Calculated properties

Calculations on Re2SSeTe2 (P3m1) with rev-vdW-DF2 yield a volume of 21.5 Å3/atom.
With PBE, we obtain for Pt6Ge2Si (P-62m) (+1% uniaxial strain along [1-100]) a near-Fermi-level density of states (DOS, window half-width ≈ 0.2 eV) of 0.223 states/eV per atom, a strain energy of 0.409 meV/atom and an applied uniaxial stress (σ > 0 for tension) of 0.835 GPa.
Calculations on willemite-II trisilicon tetranitride (-2% biaxial strain in the (001) plane) with PET-OMAD-S (machine-learned potential) yield a volume of 9.4 Å3/atom. Experiment gives unstrained Si3N4 (P63/m) a volume of 10.42 Å³/atom (diffraction).
With r²SCAN, we obtain for RbZnF3 (Pm-3m) (on the lattice of RbCdF3) a lowest zone-centre optic mode frequency (negative when imaginary) of -108.2 1/cm, a mean electronic dielectric constant ε∞ of 2.309, a direction-averaged n(0) of 1.520 and a birefringence (ne − no) of 0.000.